{"compound": "tetragonal O4PbW", "method": "r²SCAN+rVV10", "formation energy [eV per atom]": -2.11, "lab value": "formation enthalpy = -1121 kJ/mol (tetragonal)"}
{"compound": "Ca2BiF", "space_group": "P21/c", "method": "r²SCAN+rVV10", "formation energy [eV per atom]": -2.19}
{"compound": "ilmenite-type O3SnTi", "space_group": "R-3, no. 148", "method": "HSE06+D3", "formation energy [eV per atom]": -2.41}
{"compound": "ilmenite CdO3Ti", "method": "r²SCAN", "formation energy [eV per atom]": -2.55, "lab value": "formation enthalpy = -1186.6 kJ/mol, or -2.4597 eV/atom (hexagonal, 298 K)"}
{"compound": "GdHTe", "space_group": "P-6m2", "method": "r²SCAN", "formation energy [eV per atom]": -1.33}
{"compound": "BiInO6Sr2", "space_group": "R-3, no. 148", "method": "r²SCAN", "formation energy [eV per atom]": -2.14}
{"compound": "BaHf2Pd2", "space_group": "I4/mmm", "system": "no spin", "method": "r²SCAN", "formation energy [eV per atom]": -0.49}
{"compound": "Ca2H6Ru", "space_group": "Fm-3m, no. 225", "method": "r²SCAN+rVV10", "formation energy [eV per atom]": -0.72}
{"compound": "Li3NaO2", "space_group": "Pn-3m, no. 224", "method": "rev-vdW-DF2", "formation energy [eV per atom]": -1.68}
{"compound": "ZrVGe", "space_group": "I4/mmm", "method": "r²SCAN", "formation energy [eV per atom]": -0.76}
{"compound": "LaPa4", "space_group": "P4/nmm, no. 129", "method": "r²SCAN", "formation energy [eV per atom]": 0.11}
{"compound": "LiO3Pa", "space_group": "Immm, no. 71", "method": "r²SCAN+rVV10", "formation energy [eV per atom]": -3.35}
{"compound": "TiRh2Cu", "space_group": "P4/mmm", "method": "r²SCAN", "formation energy [eV per atom]": -0.58}
{"compound": "AlLi2Pt", "space_group": "F-43m, no. 216", "method": "r²SCAN+rVV10", "formation energy [eV per atom]": -0.69}
{"compound": "Ag2Ca", "space_group": "Imma, no. 74", "method": "r²SCAN", "formation energy [eV per atom]": -0.28, "lab value": "formation enthalpy = -72 kJ/mol (by solution calorimetry)"}
{"compound": "AlNaS2", "space_group": "P6_3mc, no. 186", "method": "r²SCAN+rVV10", "formation energy [eV per atom]": -1.16}
{"compound": "H5TlZr3", "space_group": "P4/nmm, no. 129", "system": "no spin", "method": "r²SCAN+rVV10", "formation energy [eV per atom]": -0.52}
{"compound": "Ca3H2N9Y8", "space_group": "C2/m, no. 12", "method": "r²SCAN+rVV10", "formation energy [eV per atom]": -1.65}
{"compound": "Hg3Te2", "space_group": "P-3m1", "method": "r²SCAN", "formation energy [eV per atom]": -0.08}
{"compound": "Na3TaBr2F6", "space_group": "P-3", "method": "r²SCAN+rVV10", "formation energy [eV per atom]": -2.87}
{"compound": "Cl13CsLi4Pb2", "space_group": "P-1, no. 2", "method": "r²SCAN", "formation energy [eV per atom]": -1.49}
{"compound": "BeH4Na2", "space_group": "P2_1/m, no. 11", "method": "r²SCAN+rVV10", "formation energy [eV per atom]": -0.31}
{"compound": "SnO(SO4)", "space_group": "C2/c", "method": "r²SCAN", "formation energy [eV per atom]": -1.51}
{"compound": "Ag2BeBr4", "space_group": "Fd-3m, no. 227", "method": "r²SCAN+rVV10", "formation energy [eV per atom]": -0.69}